Computed values

* Cs3As2Br9 (space group P-3m1): r2SCAN+rVV10 atomic volume 33.7 A^3/atom
* Tm2V2O7 (space group Fd-3m): r²SCAN atomic volume 11.0 A^3/atom
* Rb₃GeTe₃(010) (space group C2/c, monoclinic): r2SCAN+rVV10 ionisation energy 3.41 eV
* MgCd₂ZnO₄ (space group Imma, orthorhombic): r2SCAN+rVV10 compression modulus 166 GPa
* Ca₃Bi₂Ge₃O₁₂ (space group Ia3̄d, cubic): DD-r2SCANH with spin-orbit coupling DD-r2SCANH minimum direct gap minus fundamental gap 0.00 eV
* lithium triniobate (space group P2₁/c, monoclinic), W-for-Nb substitution (WNb): r2SCAN, against HSE06's band edges donor transition level below the conduction band minimum 0.68 eV, distance of the deepest charge transition level from the closer band edge 0.68 eV, photon energy ħω_max at the maximum of the defect emission band 3.13 eV, classical barrier for nonradiative carrier capture 3.00 eV
* ScWO₄ (space group Cmmm, orthorhombic): r2SCAN+U compression modulus 218 GPa
* YTiSbO6 (space group P312): HSE computed energy gap 4.65 eV
* Y₂O₂(O₂) (space group C2/m, monoclinic), compare: mixture: PBEsol against the same mixture relaxed again PBEsol decomposition energy ΔE_decomp (compound minus competing-phase mixture) -15 meV atom⁻¹
* MgHg₃Te₄ (space group P4̄3m, cubic), S at an interstitial site (Sᵢ): r2SCAN+rVV10 binding energy of an extra sulfur atom to the host lattice -0.68 eV, relaxation volume of one S interstitial 3.9 Å^3, net cell magnetic moment change ΔM for one added S atom 0.00 μB
* TiTa₂Se₄ (space group C2/m, monoclinic): r²SCAN compression modulus 92 GPa
* La₂Rh₃Cu(101̄4) (space group R3̄m, rhombohedral): r²SCAN E_vac − EF 3.01 eV
* Ti₃GeO₈ (space group P2/m, monoclinic): r²SCAN mass per unit volume 4.70 g/cc, decomposition energy (negative if stable) 15 meV atom⁻¹, cohesive energy 6.32 eV/atom
* La₃SiO₂N₃ (space group Fmm2, orthorhombic): r²SCAN formation energy -2.34 eV/atom
* neodymium tantalate (space group C2/c, monoclinic): a fit to the RPA's screening (on r2SCAN's bands) inverse screening radius 1.40 Å⁻¹
* SmNiGa₄ (space group Cmcm, orthorhombic): r²SCAN formation energy -0.58 eV/atom
* YNiRuSi₂ (space group I4̄m2, tetragonal): r²SCAN shear elastic modulus 93 GPa, E 233 GPa
* α-MnMoO4-type chromium vanadate: r2SCAN+U+rVV10 atomic volume 11.7 A^3/atom [expt.: volume 11.66 Å³/atom (293 K, diffraction)]
* Hg₅TeSe₄ (space group R3m, rhombohedral): r2SCAN+rVV10 mass per unit volume 7.98 g/cc, decomposition energy (negative if stable) 29 meV atom⁻¹, cohesive energy 1.91 eV/atom, total density of states (TDOS) at EF 0.03 per eV per atom
* K₂ZrTe₃ (space group P2₁/c, monoclinic): r2SCAN+rVV10 formation energy -1.21 eV/atom
* TiIrSi (space group Pnma, orthorhombic): RPBE (remark: −3.97 eV on another face) E_ads(O) − E_ads(OOH) (RPBE) -4.27 eV
* GaOF (space group P41212): r²SCAN atomic volume 11.2 A^3/atom
* CrNb₈Mo₃O₃₂ (space group P1, triclinic): r²SCAN atomic volume 13.9 A^3/atom
* Mg7Cd16ZnSe16S8 (space group Pm): HSEsol magnetization M 0.00 μ_B/atom